Simulation summary

| Crystal | Symmetry | Case | Theory | Remark | Result | measured |
|---|---|---|---|---|---|---|
| GeSi5 | I-4m2 | (100) surface, 3.9 Å film, hydrogen-capped | HSE06@PBE | - | computed VBM–CBM gap 2.88 eV | - |
| TiO2(10-11) surface | #180 | thickness t = 7.8 Å | PW91 | - | ionization potential (IP) 7.94 eV | TiO2 (phase not stated): ionisation energy 7.3 eV |
| ordered In0.5Al0.5N(110) surface | #122 | thickness t = 6.6 Å | PBE+rVV10L | doubtful: it includes the strain energy of another functional's geometry | surface energy σ 1.96 J m-2 | - |
| LiV2O5 | Pnma | Mo substituting for V (8-fold site), 1 in 8 | r²SCAN | - | a-axis lattice constant 7.460 Å; unit-cell parameter b 6.652 Å; cell length c 7.594 Å; mean shortest interatomic distance from the doping site 1.790 Å; volumetric strain based on volume per atom 0.652 % | - |
| VW2CN2 | Amm2 | (010) surface, 5.7 Å film | GGA-PBEsol | - | mean NN distance 2.043 Å; extent of the slab's atomic coordinates along the surface normal 4.159 Å; minimum interatomic distance 1.963 Å | - |
| ordered Sn0.5Ge0.5(11-20) surface | #194 | thickness t = 4.1 Å | DFT-LDA | - | density of states within about 0.2 eV of the Fermi energy 0.631 states/eV per atom | - |
| SnPt2Se6 | P-3m1 | neutral Se-on-Sn antisite, 36-atom cell | PBE+D3(BJ) | - | average outward displacement of the defect's nearest neighbors -0.036 Å; maximum host-atom displacement Δr_max 0.038 Å | - |
| SnS2(001) surface | #227 | thickness t = 5.3 Å | GGA-PBE | - | computed minimum direct band gap 1.258 eV | bulk SnS2 (P-3m1): smallest direct gap 2.88 eV (optical measurement) |
| Ta3VO10 | #38 | nitrogen-for-oxygen substitution (site 2 of 6), 10% N doping | GGA-PBE | - | total spin moment per cell 1 μB; maximum local spin moment 0.248 μB | - |
| diamond cubic Si | Fd-3m | neutral Si vacancy, 32-atom cell, from the pure elements | spline MEAM (force field) | - | ΔEf 3.09 eV | Si (Fd-3m): vacancy formation energy 3.6 eV (error 0.5 eV) |
| CaPd2Si2 | #139 | - | GGA-PBEsol | - | cell volume per atom 17.1 Å³/atom | - |
| ordered In0.5Ga0.5Se | #160 | antimony-for-selenium substitution (next to 3 In), 12.5% Sb doping | DFT-LDA | doubtful | total spin moment per cell 0.221 μB; maximum local spin moment 0.052 μB | - |
| alpha-Ta2C(10-10) surface | #164 | thickness t = 8.0 Å | GGA-PBEsol | - | density of states within about 0.2 eV of the Fermi energy 0.844 states/eV per atom | - |
| PtPdTe2Se2 | #6 | 2D form, 2-layer stack | optB88-vdW | - | cleavage energy 0.66 J m-2 | - |
| CSi2 | #74 | - | r²SCAN | - | density of states within about 0.2 eV of the Fermi energy 0.269 states/eV per atom | - |
| ordered Sr0.5Ca0.5Zn2P2(010) surface | #12 | thickness t = 8.0 Å | PW91 | - | CBM depth below vacuum 2.31 eV | - |
| HfSnO4 | - | (010) film, about 7 Å thick ({100} on the underlying tetragonal axes), with S for the outermost O | HSE06@PBE | - | ionization potential (IP) 7.28 eV | - |
| SnGe4Si | #156 | neutral antisite tin on the silicon sublattice, 54-atom cell, chemical potentials of the pure elements | r²SCAN | - | ΔEf -0.06 eV | - |
| MnAu4(110) surface | #87 | thickness t = 13.7 Å | GGA-PBEsol | - | surface energy σ 1.44 J m-2 | - |
| Rb2SiBrI5 | #107 | - | r²SCAN | - | a-axis lattice constant 8.054 Å; cell length c 11.07 Å; ρ 4.226 g/cm^3; mean NN distance 2.909 Å; minimum interatomic distance 2.407 Å | - |
| HfZrO3Te | - | neutral zirconium vacancy defect in a sheet, supercell of 24 atoms | GGA-PBEsol | doubtful | total spin moment per cell 0.444 μB; maximum local spin moment 0.063 μB | - |
| ordered Sc0.25In0.25Al0.5N | #74 | - | MACE-MPA-0 (machine-learned potential) | - | cell volume per atom 10.4 Å³/atom | - |
| YbTe | - | (001) film, about 12 Å thick, with Cd for the outermost Yb | GGA-PBEsol | doubtful | density of states within about 0.2 eV of the Fermi energy 4.702 states/eV per atom | - |
| PbSnSeTe | R3m | (11-20) surface, 6.6 Å film | GGA-PBEsol | - | computed VBM–CBM gap 0.34 eV | - |